Crystal, Space group, Method, Atomic volume [Å3/atom], lab value
SrPt₂As₂, "P2₁/c, monoclinic", r2SCAN, 20.0, -
KSnP, "P3m1, trigonal", r2SCAN, 29.8, -
BS2, Cm, r2SCAN, 22.8, BS2 (P21/c): volume 21.33 Å³/atom (diffraction)
LiLaSnSi, Cmcm, r2SCAN, 22.3, -
LiPdTe, "P4/nmm, tetragonal", r2SCAN, 19.5, -
Ag3Ga, Pmmn, r2SCAN, 16.9, -
CuS, F-43m, r2SCAN, 17.2, CuS (P63/mmc): volume 16.97 Å³/atom (diffraction)
AgScSeS, F-43m, r2SCAN, 20.6, -